First-principles data

GGA-PBEsol predicts that Mn₃Fe₅ intermetallic [Cmm2] (applied [100]–[001] shear of +4.5%) has a density of states within about 0.2 eV of the Fermi energy of 1.204 states/eV per atom, a degree of spin polarisation around E_F of 45.02 %, a maximum atom-resolved spin moment of 2.291 μ_B, an elastic strain energy of 10.11 meV atom⁻¹ and a shear stress of 6.696 GPa.
GGA-PBEsol gives TlIn₂ intermetallic [P6/mmm] (remark: doubtful) a density of states within about 0.2 eV of the Fermi energy of 0.509 states/eV per atom and an average Fermi velocity of 9.836 10⁵ m/s.
GGA-PBE predicts that Hf₃Zr₂CN₄ [R3m] (+2% biaxial strain parallel to (101̄0), zero out-of-plane strain) has a density of states within about 0.2 eV of the Fermi energy of 0.310 states/eV per atom.
r²SCAN predicts that α-gallium (uniaxially strained by -1.6% along [010]) has a density of states within about 0.2 eV of the Fermi energy of 0.202 states/eV per atom.
r²SCAN gives CdSnSSe [P4/mmm] a density of states within about 0.2 eV of the Fermi energy of 0.149 states/eV per atom.
r²SCAN predicts that Ta₂MoVC₄ (tantalum molybdenum vanadium carbide) [R3̄m] ((0001)-plane biaxial strain: +1.5%) has a density of states within about 0.2 eV of the Fermi energy of 0.336 states/eV per atom.
GGA-PBEsol gives Zr₂Al intermetallic [I4/mcm] a density of states within about 0.2 eV of the Fermi energy of 1.091 states/eV per atom.
GGA-PBE gives La2RuAlO6 [P4/mmm] (at 3 GPa) a density of states within about 0.2 eV of the Fermi energy of 0.296 states/eV per atom, a degree of spin polarisation around E_F of -21.42 % and a maximum atom-resolved spin moment of 0.478 μ_B.
MS2 predicts that an isolated sheet of niobium dioxide has a density of states within about 0.2 eV of the Fermi energy of 0.770 states/eV per atom.
PBE+D3 predicts that Ga₂PBi [R3m] (uniaxially strained by -3% along [0001]) has a density of states within about 0.2 eV of the Fermi energy of 0.135 states/eV per atom.
r²SCAN gives Mg2Co3Ni3C2 [P-4m2] a density of states within about 0.2 eV of the Fermi energy of 0.535 states/eV per atom.
WC gives CaCu5-type LaCo5 [P6/mmm] a density of states within about 0.2 eV of the Fermi energy of 1.658 states/eV per atom, a degree of spin polarisation around E_F of -79.93 % and a maximum atom-resolved spin moment of 1.468 μ_B. In the lab, LaCo5 (P6/mmm) shows an ordered moment of 1.6 μB (for Co, 293 K, time-of-flight neutron powder diffraction).
LDA predicts that ordered Ta₀.₅Nb₀.₅N [Pmm2] has a density of states within about 0.2 eV of the Fermi energy of 0.074 states/eV per atom.
rev-vdW-DF2 predicts that MoPdGe (molybdenum palladium germanide) [P4/nmm] has a density of states within about 0.2 eV of the Fermi energy of 0.639 states/eV per atom.
GGA-PBEsol predicts that WC-type molybdenum phosphide ((101̄0)-plane biaxial strain: -1%) has a density of states within about 0.2 eV of the Fermi energy of 0.408 states/eV per atom and an average Fermi velocity of 6.001 10⁵ m/s.
rSCAN predicts that AuCu3-type YSn₃ (remark: doubtful) has a density of states within about 0.2 eV of the Fermi energy of 0.470 states/eV per atom.
LAK gives TaTiGe2Si2 [F222] (on the lattice of ZrTiGe2Si2) a density of states within about 0.2 eV of the Fermi energy of 0.314 states/eV per atom.
MS2 predicts that SiC [Cm] has a density of states within about 0.2 eV of the Fermi energy of 0.181 states/eV per atom.
GGA-PBE gives CuVOTe [P4/nmm] (+1% biaxial strain parallel to (001), zero out-of-plane strain) a density of states within about 0.2 eV of the Fermi energy of 0.515 states/eV per atom, a degree of spin polarisation around E_F of 72.64 % and a maximum atom-resolved spin moment of 1.971 μ_B.
LDA gives AgCuNiSn [R3m] (at 20 GPa) a density of states within about 0.2 eV of the Fermi energy of 0.371 states/eV per atom.
r²SCAN gives BaHfH₆ (barium hafnium hydride) [R3̄m] a density of states within about 0.2 eV of the Fermi energy of 0.068 states/eV per atom.
LDA predicts that ReNiP (rhenium nickel phosphide) [P6̄2m] (in the unit cell of MnNiP) has a density of states within about 0.2 eV of the Fermi energy of 0.428 states/eV per atom.
LDA gives PtCoNi₂B₂ (platinum cobalt nickel boride) [Fmm2] (in the unit cell of FeCoNi₂B₂) a density of states within about 0.2 eV of the Fermi energy of 0.650 states/eV per atom, a degree of spin polarisation around E_F of -0.56 % and a maximum atom-resolved spin moment of 0.554 μ_B.
GGA-PBE predicts that Ti₅Al₂C₃ MAX phase ((0001)-plane biaxial strain: -1%) has a density of states within about 0.2 eV of the Fermi energy of 0.345 states/eV per atom, an elastic strain energy of 3.196 meV atom⁻¹ and a direction-averaged in-plane stress σ_ip (positive for tension) of -3.828 GPa.
RPBE predicts that L10 PdZn [P4/mmm] has a density of states within about 0.2 eV of the Fermi energy of 0.227 states/eV per atom, an average Fermi velocity of 11.02 10⁵ m/s, a Hill-averaged shear modulus G_H of 47.21 GPa, an isotropic Young's modulus in the Voigt–Reuss–Hill (VRH) scheme of 126.1 GPa, a c11 of 197.1 GPa and a c12 of 77.07 GPa.
r²SCAN predicts that B1 lanthanum monotelluride has a density of states within about 0.2 eV of the Fermi energy of 0.671 states/eV per atom and an average Fermi velocity of 6.718 10⁵ m/s.
PBE+D3 predicts that Ag2PbSnS4 [C2/m] (+0.8% uniaxial strain along [100]) has a density of states within about 0.2 eV of the Fermi energy of 0.217 states/eV per atom.
r²SCAN gives ordered NbAs₀.₂₅P₀.₇₅ [Pmm2] ((001)-plane biaxial strain: +1%) a density of states within about 0.2 eV of the Fermi energy of 0.127 states/eV per atom, an elastic strain energy of 3.559 meV atom⁻¹ and a direction-averaged in-plane stress σ_ip (positive for tension) of 3.612 GPa.
optB86b-vdW predicts that CrB-type CuZr ((100)-plane biaxial strain: +3%) has a density of states within about 0.2 eV of the Fermi energy of 1.050 states/eV per atom and an average Fermi velocity of 2.296 10⁵ m/s.
LDA predicts that NbPF [Cmmm] has a density of states within about 0.2 eV of the Fermi energy of 0.545 states/eV per atom.
r²SCAN gives PtCu₅ intermetallic [C2/m] a density of states within about 0.2 eV of the Fermi energy of 0.302 states/eV per atom.
vdW-DF gives CuNiSn2 [P-3m1] (on the lattice of AgNiSn2) a density of states within about 0.2 eV of the Fermi energy of 0.510 states/eV per atom and an average Fermi velocity of 7.124 10⁵ m/s.